r2SCAN+rVV10 run on CsYHgSe3 [Cmcm] finished: V/N = 30.9 Å³/atom; vs measured: volume = 30.65 Å³/atom (153 K, diffraction)